Calculated properties

crystal  symmetry  method  ΔHf [eV/atom]  measured
CsGa4As3S2  P-4m2, no. 115  r2SCAN+rVV10  -0.72  -
LiAuO2  Pmmm  r²SCAN  -0.92  -
CuBe8C4  R3m, no. 160  r2SCAN+rVV10  0.23  -
ScPtAl  P6_3/mmc, no. 194  r²SCAN  -1.16  -
Zr3O  R-3c, no. 167  r²SCAN  -1.52  -
Ra5Ni5F29  P1, no. 1  r2SCAN+U  -2.69  -
La2PdSi3  P6/mmm, no. 191  r²SCAN  -0.98  -
MgH2P2O5  Ama2, no. 40  PBE  -1.82  -
Ba2TiO4  I4/mmm, no. 139  r²SCAN  -3.28  Ba2TiO4 (P21/c): formation enthalpy -2243 kJ/mol
RbCuCl2  Pa-3, no. 205  r²SCAN  -1.39  -
CaFe3C  Pm-3m, no. 221  r²SCAN  0.37  -
Tb3GaO6  Cmc2_1, no. 36  r²SCAN  -3.46  -
Rb2TaNbO6  R3m  r2SCANh  -2.77  -
SrGeO3  P212121  PBE  -2.27  -
BaSr5Sn3  Imm2, no. 44  PBE  -0.58  -
thortveitite (Sc2Si2O7)  -  r²SCAN  -3.44  -